Computed values

rhombohedral SrHfSbBi (space group R3m) was studied in DFT (PBEsol), where its volume equals 29.8 Å³/atom.
Within DFT (PBE), hexagonal lithium borocarbide (11-20) (space group P6<sub>3</sub>/mmc) (8.2-Å-thick slab) is found to have an average nearest-neighbor distance ⟨d<sub>NN</sub>⟩ of 1.750 Å, a vertical distance between the film's topmost and bottommost nuclei of 7.568 Å and a separation of the closest pair of atoms of 1.403 Å.
tetragonal ordered ZnSe<sub>0.5</sub>Te<sub>0.25</sub>S<sub>0.25</sub> (space group I-42m) was studied in r2SCAN meta-GGA, where its transverse acoustic velocity v<sub>T</sub> in polycrystalline form equals 2.409 km s⁻¹ and its θ<sub>D</sub> from the mean sound velocity equals 280.6 K.
Within HSE06@PBE, trigonal lanthanum yttrium oxide (11-20) (space group P3m1) (5.7-Å-thick slab) is found to have a calculated energy gap of 3.83 eV.
Within r2SCAN meta-GGA, trigonal YInAlN<sub>3</sub> (space group P3m1) is found to have a volume of 11.8 Å³/atom.
rhombohedral Si<sub>2</sub>CGe (11-20) (space group R3m) (8.8-Å-thick slab) was studied in r2SCAN meta-GGA (remark: doubtful: it includes the strain energy of another functional's geometry), where its surface energy per unit area equals 1.23 J m⁻².
V<sub>Al</sub><sup>0</sup> in MoAlB MAB phase (30-atom simulation cell, with respect to the elemental phases) was studied in DFT (PBEsol), where its E<sub>f</sub> equals 1.42 eV.
Within DFT-LDA, 2H-tungsten ditelluride is found to have a calculated energy gap of 0.76 eV. Experiment gives WTe2 (6-layer polytype, Pmn21) a band gap of 0.03 eV (film, doped, 2 layers, 10 K, ARPES).
Cd2HgCl6 (space group C2/m) was studied in PBE+D3(BJ) (remark: doubtful), where its hole effective mass (harmonic mean over directions) equals 1.605 m_0.
WSeTe (space group P-3m1) was studied in PBE+D3(BJ) (remark: doubtful: the gap is so narrow that the bands may be crossed or inverted), where its calculated lowest direct bandgap equals 0.922 eV.
Within DFT (PBEsol), wurtzite copper hydride (10-10) (7.3-Å-thick slab) is found to have a vertical distance between the film's topmost and bottommost nuclei of 6.117 Å and a separation of the closest pair of atoms of 1.644 Å.
Within PBE+D3(BJ), rhombohedral ZnSiCS (space group R3m) is found to have an average DOS within approximately ±0.4 eV of the Fermi level of 0.220 states/eV per atom.